Q: What does hybrid DFT (HSE06) give for In₄S₄TeSe (space group #12)?
A: The average volume per atom is 26.0 Å³ per atom.

Task: estimate the DFT (r2SCAN) result for InAlPSb (space group #25) (at p = 1.5 GPa).
Answer: average volume per atom 26.6 Å³ per atom

Q: What does GAM give for LuCoH₆ (space group #166)?
A: The average volume per atom is 7.4 Å³ per atom.

Task: estimate the DFT-LDA result for ZrWB₄ (space group #71).
Answer: average volume per atom 9.1 Å³ per atom

Q: What does DFT (r2SCAN) give for IrPtSn4 (space group P4/mmm) (+1.6% biaxial strain in the (001) plane)?
A: The average volume per atom is 22.3 Å³ per atom.

Q: What does optB88-vdW give for LiSr₂CuO₄ (space group #123)?
A: The average volume per atom is 13.4 Å³ per atom.

Q: What does hybrid DFT (HSE06) give for AlB3P2Sb2 (space group Cmm2) (at 6 GPa)?
A: The average volume per atom is 16.0 Å³ per atom.

Q: What does DFT-LDA give for Hf₂Ir (space group #139)?
A: The average volume per atom is 17.6 Å³ per atom.

Q: What does MS-PBEl give for Pt₂CuAl₂ (space group #156)?
A: The average volume per atom is 15.6 Å³ per atom.

Task: estimate the DFT-LDA result for H4NI (space group P4/nmm).
Answer: average volume per atom 12.1 Å³ per atom

Experimentally, BaF2 (Fm-3m) has a volume of 19.86 Å³/atom (diffraction).
Task: estimate the AFQMC result for fluorite-type barium fluoride (initial structure: C2/m).
Answer: average volume per atom 19.7 Å³ per atom

Q: What does DFT-LDA give for In2B3N2Sb3 (space group Imm2)?
A: The average volume per atom is 17.2 Å³ per atom.

Q: What does PET-OMat-S (machine-learned potential) give for In₆PSb₅ (space group #21) (at p = 2 GPa)?
A: The average volume per atom is 33.1 Å³ per atom.

Task: estimate the PET-OMat-S+D3(BJ) (machine-learned potential) result for MgVI₄ (space group #166) (uniaxial [112̄0] strain of +3.6%).
Answer: average volume per atom 32.7 Å³ per atom

Q: What does r2SCAN+D3(BJ)-ATM give for Be3CdZn3Te7 (space group R3m)?
A: The average volume per atom is 26.5 Å³ per atom.

Q: What does MS0 give for Sc₂GeTe (space group #160)?
A: The average volume per atom is 23.6 Å³ per atom.